According to PBE+D3(BJ), 1T-HfSe2 (P-3m1) has a computed bandgap of 0.27 eV. Measurements on it find a band gap of 1.13 eV. According to rSCAN, Ti3ZrS8 (P-4m2) has a computed bandgap of 0.00 eV. According to HSE06@PBE, W2SSe3 (C2/m) has a computed bandgap of 1.36 eV. At the HSE06@PBE level, Mg3ZnO4 (P3m1) shows a computed bandgap of 4.05 eV. According to LDA, NiBNP (P-6m2) (under biaxial strain of +2.4% in the (0001) plane) has a computed bandgap of 0.00 eV. At the vdW-DF-cx level, Ir3TiSi3Ge (Pm) shows a computed bandgap of 0.00 eV. According to r2SCAN, Mo2Ti2C3 (R3m) has a computed bandgap of 0.00 eV. At the HSE03 level, a 2D slab of tungsten diselenide shows a computed bandgap of 0.00 eV. According to PBE, CsOs2O6 (Fd-3m) has a computed bandgap of 0.00 eV. Experimentally, CsOs2O6 (Fd-3m) has a band gap of 0 eV (β-pyrochlore, a metal, no gap). According to PBE0, SnSiGe2 (P-4m2) (under biaxial strain of -1% in the (001) plane) has a computed bandgap of 1.17 eV. According to LDA, TiLa2PbO6 (R32) (under 6 GPa) has a computed bandgap of 1.35 eV. At the rev-vdW-DF2 level, TeI2 (P42/mnm) (on the lattice of SeI2) shows a computed bandgap of 0.00 eV. At the LDA level, AlIn2Sb3 (P3m1) shows a computed bandgap of 0.23 eV. At the GW (G0W0@PBE) level, PtHfSi (F-43m) (uniaxially strained by +2% along [001]) shows a computed bandgap of 1.54 eV. At the HSE06@PBE level, bismuth telluride chloride (P6_3mc) (under biaxial strain of +2% in the (0001) plane) shows a computed bandgap of 1.50 eV. When BiTeCl (P63mc) is measured, the band gap is 0.77 eV (an absorption edge that doping may raise slightly, at 5 K, by infrared transmission, on thin flakes). According to AM05, potassium tetrabromopalladate (P4/mmm) has a computed bandgap of 1.18 eV. As measured, K2PdBr4 (P4/mmm) has an optical gap of 1.82 eV (single crystal, 8 K, optical absorption).